When rhombohedral ordered Cd0.6Zn0.4S0.6Se0.4 (space group R3m, No. 160) is calculated with PET-OMAD-S (machine-learned potential), the formation energy from the elements is -0.65 eV atom⁻¹.
We ran rev-vdW-DF2 on rhombohedral GeSb2Se2Te2 (space group R3m, No. 160) and found that its formation energy from the elements is -0.04 eV atom⁻¹.
When rhombohedral Sn2Au7Rb2Cs2 (space group R3m, No. 160) is calculated with PBE (remark: doubtful: it includes the strain energy of another functional's geometry), the formation energy from the elements is -0.34 eV atom⁻¹.
We ran PBEsol on vacancy-ordered double perovskite cesium hexachlorostannate(IV) and found that its formation energy from the elements is -1.61 eV atom⁻¹.
We ran SevenNet-l3i5 (machine-learned potential) on a sheet of tetragonal FeTe (space group P4/nmm) (1 layer) (remark: doubtful: it includes the strain energy of another functional's geometry) and found that its formation energy from the elements is -0.08 eV atom⁻¹.
We ran PBEsol on cubic Ag3Ni (space group Pm-3m, No. 221) (remark: doubtful: it includes the strain energy of another functional's geometry) and found that its formation energy from the elements is 0.23 eV atom⁻¹.
We ran PBE on monoclinic zirconium oxide (space group P2_1/c, No. 14) and found that its formation energy from the elements is -3.42 eV atom⁻¹. Measurements on ZrO2 (P21/c) find a formation enthalpy of -1101 kJ/mol, or -3.802 eV per atom (at 298.15 K).
We ran PBE on rhombohedral GeSi2N4 (space group R3m, No. 160) (remark: doubtful: it includes the strain energy of another functional's geometry) and found that its formation energy from the elements is -0.56 eV atom⁻¹.
We ran WC on hexagonal Mn2SbBi (space group P-6m2, No. 187) (remark: doubtful: it includes the strain energy of another functional's geometry) and found that its formation energy from the elements is 0.17 eV atom⁻¹.
We ran PBE on TaV2C3 (space group Immm) and found that its formation energy from the elements is -0.51 eV atom⁻¹.
We ran PBE+D3(BJ) on PbTiCl6 (space group R3) and found that its formation energy from the elements is -1.52 eV atom⁻¹.
We ran PBE on triclinic ordered Sn0.5Ge0.5Te0.5Se0.5 (space group P1, No. 1) and found that its formation energy from the elements is -0.23 eV atom⁻¹.
When monoclinic Zr6TaHfSi8 (space group Pm, No. 6) is calculated with LDA, the formation energy from the elements is -0.94 eV atom⁻¹.
We ran vdW-DF-cx on CoCu (space group C2/m) (remark: doubtful: it includes the strain energy of another functional's geometry) and found that its formation energy from the elements is 0.16 eV atom⁻¹.
When rhombohedral ordered CdS0.2Se0.8 (space group R3m, No. 160) is calculated with PBE, the formation energy from the elements is -0.62 eV atom⁻¹.
When cubic ordered AlAs0.25P0.75 (space group P-43m, No. 215) is calculated with PBE (remark: doubtful: it includes the strain energy of another functional's geometry), the formation energy from the elements is -0.59 eV atom⁻¹.
We ran LDA on NiIr3 (space group Pm-3m) (remark: doubtful: it includes the strain energy of another functional's geometry) and found that its formation energy from the elements is 0.11 eV atom⁻¹.
We ran LAK on monoclinic Bi3Tl2KS6 (space group C2/m, No. 12) (remark: doubtful: it includes the strain energy of another functional's geometry) and found that its formation energy from the elements is -0.67 eV atom⁻¹.
When CoPtNi (space group P3m1) is calculated with PBE (remark: doubtful: it includes the strain energy of another functional's geometry), the formation energy from the elements is 0.02 eV atom⁻¹.
When Y2Ge2O7 (space group C2/m) is calculated with vdW-DF-cx (remark: doubtful: it includes the strain energy of another functional's geometry), the formation energy from the elements is -2.69 eV atom⁻¹.
We ran PBE on monoclinic Al3GaIn2P6 (space group Cm, No. 8) and found that its formation energy from the elements is -0.45 eV atom⁻¹.
When orthorhombic ordered In0.6Ga0.4As (space group Imm2, No. 44) is calculated with r2SCAN (remark: doubtful: it includes the strain energy of another functional's geometry), the formation energy from the elements is -0.40 eV atom⁻¹.
We ran LDA on monoclinic Al4YN5 (space group C2/m, No. 12) (remark: doubtful: it includes the strain energy of another functional's geometry) and found that its formation energy from the elements is -1.56 eV atom⁻¹.
We ran r2SCAN on orthorhombic PdTiSi2 (space group Pmc2_1, No. 26) and found that its formation energy from the elements is -0.48 eV atom⁻¹.
We ran PBE on YIn2Ga9N12 (space group P1) and found that its formation energy from the elements is -0.37 eV atom⁻¹.
When monoclinic PdPtSe2S2 (space group P2_1/c, No. 14) is calculated with LDA, the formation energy from the elements is -0.34 eV atom⁻¹.
When SrSnO2 (space group P21/c) is calculated with PBEsol, the formation energy from the elements is -2.12 eV atom⁻¹.
When orthorhombic Al2TaSc (space group Pmn2_1, No. 31) is calculated with PBE, the formation energy from the elements is -0.19 eV atom⁻¹.
We ran r2SCAN+rVV10 on W4S3Se2Te3 (space group Pm) and found that its formation energy from the elements is -0.46 eV atom⁻¹.
We ran PET-OMAD-S+D3(BJ) (machine-learned potential) on monoclinic arsenic(III) selenide (As2Se3) (space group C2/m, No. 12) and found that its formation energy from the elements is -0.13 eV atom⁻¹. When As2Se3 (phase not stated) is measured, the formation enthalpy is -103 kJ/mol, or -0.2135 eV/atom (single crystal, 298.15 K, uncertainty 21 kJ/mol, direct synthesis calorimetry).
We ran r2SCAN on orthorhombic NiCoGeSi (space group Pmm2, No. 25) (remark: doubtful: it includes the strain energy of another functional's geometry) and found that its formation energy from the elements is -0.17 eV atom⁻¹.
We ran r2SCAN on monoclinic ordered ZnGeAs0.5P1.5 (space group C2, No. 5) and found that its formation energy from the elements is -0.27 eV atom⁻¹.